Calculated properties

Formula & Space group & Functional & Volume [Å³ per atom] & experimental value \\
\hline
LiAlS2 & I-42d & r2SCAN & 19.8 & - \\
MoF3 & Fd-3m & r2SCAN+U & 21.1 & MoF3 (Pm-3m): volume 14.81 Å³/atom (diffraction) \\
Cs5MnOS3 & P-1 & PBE & 37.5 & - \\
LiMn2N2 & R-3m & r2SCAN & 9.8 & - \\
NaCaBi & P4/nmm & r2SCAN+rVV10 & 35.7 & - \\
TiCoB3 & Imma & r2SCAN & 8.2 & - \\
LiNi2Si & Fm-3m & LDA & 9.9 & - \\
KNpO4 & I4mm & r2SCAN & 19.7 & - \\
Rb2KFeF5 & P4/nmm & r2SCAN+U & 18.1 & - \\
AuXeF5 & Cm & r2SCAN+D4 & 16.9 & - \\
Sc5Ge3 & P63/mcm & r2SCAN & 20.1 & - \\
NaMnPO4 & R-3 & r2SCAN+U & 13.2 & NaMnPO4 (Pnma): volume 11.46 Å³/atom (diffraction) \\